Compound, Symmetry, System, Method, Mean atomic volume [Å³ per atom], measured
Na3H2F, I4/mmm, -, r2SCAN meta-GGA, 13.1, -
PbGe5SiC, Pmm2, -, DFT (PBEsol), 20.9, -
Mg2SiO4 (magnesium orthosilicate), P-3m1, (0001)-plane biaxial strain: +1%, r2SCAN meta-GGA, 10.5, unstrained Mg2SiO4 (Pnma): volume 10.37 Å³/atom (diffraction)
ScGaAl2N4, Pmm2, (001)-plane biaxial strain: -1%, r2SCAN meta-GGA, 11.5, -
NaCdPO4 (sodium cadmium phosphate), I-4, -, DFT-LDA, 14.7, NaCdPO4 (Pna21): volume 12.71 Å³/atom (diffraction)
NbTi3Si2Ge2, Pm, -, SevenNet-0 (machine-learned potential), 15.6, -
Y2CuZn, P4/mmm, -, DFT (PBEsol), 20.9, -
AgAlSeTe, Cc, -, HSE06 hybrid DFT, 27.7, -
Y3As2Se, C2/m, -, DFT-LDA, 23.0, -
AlGa3SnSb2Te, Cm, -, PET-OMAD-S (machine-learned potential), 29.1, -
HfOHI, R-3m, -, rVV10, 16.2, -
Ca4S3Se, P4/mmm, under an applied pressure of 0.5 GPa, PBE0-1/3, 23.7, -